DFT results

HSE06 run on α-quartz O2Si (remark: doubtful: it includes the strain energy of another functional's geometry) finished: energy relative to the I41/amd structure = -13.36 meV/atom
r2SCAN run on AlIrLa (space group P-62m, no. 189) (remark: doubtful: it includes the strain energy of another functional's geometry) finished: formation energy = -0.88 eV/atom
PBEsol run on Co3GaGe2 (space group P6/mmm, no. 191) finished: bulk modulus = 174 GPa
r2SCAN run on Cu2Pd2Sn (space group C2/m, no. 12) finished: shortest distance from Pd to its first shell of neighbours = 2.670 Å, longest distance from Pd to its first shell of neighbours = 2.919 Å
HSE06 run on ordered CsTe0.75Se0.25 (space group Pm, no. 6) finished: calculated band gap = 1.86 eV
HSE06 run on AgAlO2 (space group P63/mmc, no. 194) finished: calculated band gap = 2.91 eV; vs observed: AgAlO2 (Pna21): band gap = 2.95 eV (powder)
r2SCAN run on Ba2F2O3Ti (space group P4/nmm, no. 129) finished: mean electron effective mass = 0.92 m_e
MACE-MPA-0 (machine-learned potential) run on ordered MnGa0.5Al0.5 (space group P4/mmm, no. 123) (remark: without LO-TO splitting) finished: highest zone-center phonon frequency = 264 cm-1